- Mg2YBiO6 in R3: DFT (r2SCAN) a-axis lattice constant 5.406 angstrom, c lattice constant 14.45 angstrom
- ordered Cd0.6Zn0.2Hg0.2Se0.2Te0.8 in Pm: PET-MAD-S 1.6 (machine-learned potential) enthalpy of formation -0.5 eV/atom
- VGe2 in I4/mmm: optPBE-vdW theoretical bandgap 0.0 eV
- RbSb in P21/c, (010) surface, 17.9 Å film: hybrid DFT (HSE06) theoretical bandgap 0.0 eV [measured: bulk RbSb (phase not stated): band gap = 0.88 eV]
- β-WB in Cmcm, Zr replacing W, 1/14 substitution: PET-OMAD-S (machine-learned potential) ΔE_sub -1.1 eV
- Sr2HgP2 in Cmc21, As replacing P (8-fold site), 1/12 substitution: DFT (PBEsol) ΔE_sub -0.1 eV
- ScCoP in Pnma, (010) surface, 5.6 Å film: DFT (PBEsol) average DOS within approximately ±0.2 eV of the Fermi level 0.705 states/eV per atom
- WRu3SiGe in I4/mmm: DFT (r2SCAN) enthalpy of formation -0.3 eV/atom
- ordered AlP0.2Sb0.8 in Cm, Ge replacing P, 1/5 substitution: DFT (LDA) (remark: doubtful: it includes the strain energy of another functional's geometry) ΔE_sub 1.4 eV
- Mg9Zr3Zn2Cu22 in P31m, dopants far apart: hybrid DFT (HSE06) (remark: doubtful: it includes the strain energy of another functional's geometry) pair interaction energy E_int (negative values indicate attraction) -0.019 eV
- ordered AgBr0.75I0.25 in I-42m, neutral vacancy on the Ag sublattice, 32-atom simulation cell: revTPSS theoretical max. energy gap near E_F 1.555 eV, theoretical electronic gap between occupied and empty levels 0.000 eV [measured: undoped AgBr0.75I0.25 (alloy, Fm-3m): band gap = 2.45 eV (4.2 K, analysis of the indirect optical absorption edge)]
- Y5InTe4, (001) film, about 9 Å thick (on the ordered crystal's own axes): HISS average DOS within approximately ±0.2 eV of the Fermi level 0.305 states/eV per atom
- FePt2Ga in I4/mmm, (100) face, 7.8 Å slab: DFT (LDA) (remark: doubtful) spin polarisation of the electronic states near the Fermi level -58.93 %
- ordered CuTa0.5Nb1.5Sb3 in Fmm2: mBEEF mean atomic volume 19 A^3/atom
- Sr2Au2Sb in Immm, (100) surface, 11.4 Å film: r²SCAN+SOC average DOS within approximately ±0.2 eV of the Fermi level 0.306 states/eV per atom
- Ba2Cu4SnSb3 in P-4m2, neutral Sb vacancy (5-fold site), 30-atom cell: r²SCAN+SOC average DOS within approximately ±0.4 eV of the Fermi level 0.351 states/eV per atom